Computed values

PBEsol+D3(BJ) gives AlAsSnSe [P3m1] (remark: doubtful: it relaxed to a cell whose proportions differ from the given one's by over 8%) a volume of 25.0 Å³ per atom.
vdW-DF3-opt2 predicts that IrOI₂ [Immm, #71] has a volume of 24.5 Å³ per atom.
DFT-PBEsol predicts that RbTlS₅ [Cm, #8] has a volume of 26.9 Å³ per atom.
DFT-PBEsol gives RbAgMg₂Sb₂ [P4mm, #99] a volume of 30.5 Å³ per atom.
B1WC gives Te [P3₁21, #152] (at 1.5 GPa) a volume of 31.1 Å³ per atom. As measured, Te (P3121) at ambient pressure has a volume of 33.94 Å³/atom (diffraction).
DFT-r2SCAN gives Sn₃Si₇ [I-4m2, #119] (-1.5% biaxial strain in the (001) plane) a volume of 23.6 Å³ per atom.
DFT-HSE06 predicts that SrZn₂PtGe [I4mm, #107] has a volume of 20.2 Å³ per atom.
AM05 gives Hf2SnBi3 [P-4m2] a volume of 25.1 Å³ per atom.
DFT-HSE06 predicts that In₂GaBBi₂Sb₂ [Pmm2, #25] has a volume of 30.2 Å³ per atom.
HISS predicts that HgMoO₄ [C2/c, #15] has a volume of 13.7 Å³ per atom. When it is measured, the volume is 13.58 Å³/atom (diffraction).
DFT-r2SCAN gives BaB₂PbO₆ [R-3, #148] (+2% biaxial strain in the (10-10) plane) a volume of 14.0 Å³ per atom.
PET-OMat-S (machine-learned potential) predicts that LuNi₄Sn [F-43m, #216] has a volume of 14.2 Å³ per atom. When it is measured, the volume is 14.18 Å³/atom (diffraction).
r²SCAN+D3(BJ)-ATM predicts that LiHf₄InC₂ [P-6m2, #187] has a volume of 17.7 Å³ per atom.
DFT-r2SCAN predicts that Na₂ZnSiS₂Se₂ [Fmm2, #42] (+2.4% biaxial strain in the (010) plane) has a volume of 25.1 Å³ per atom.
MS0 predicts that ScGaO₃ [R-3c, #167] has a volume of 10.4 Å³ per atom.
DFT (LDA) gives Rb₂NaRhI₄Br₂ [C2/m, #12] a volume of 33.7 Å³ per atom.
DFT-r2SCAN predicts that Mg₄Pt₂SnGe [P-6m2, #187] has a volume of 18.6 Å³ per atom.
DFT-r2SCAN predicts that In₇Sn₂ [P-31m, #162] (-0.8% biaxial strain in the (11-20) plane) has a volume of 26.3 Å³ per atom.
SCAN predicts that B1 MgSe (+3% biaxial strain in the (110) plane) has a volume of 21.2 Å³ per atom.
WC predicts that NaNbSe₂ [P6₃/mmc, #194] has a volume of 20.4 Å³ per atom. In experiments on it, the volume is 20.10 Å³/atom (diffraction).
r²SCAN+SOC predicts that CsRbPdH₄ [Pmmm, #47] has a volume of 22.6 Å³ per atom.
DFT-r2SCAN predicts that LaY₃Sb₂Se₂ [Pm, #6] (-1% biaxial strain in the (100) plane) has a volume of 27.8 Å³ per atom.
PET-OMat-S (machine-learned potential) gives KBaSb [P6₃/mmc, #194] a volume of 40.4 Å³ per atom.
r²SCAN+D3(BJ) gives SrMgS₂O₈ [R-3, #148] a volume of 11.5 Å³ per atom.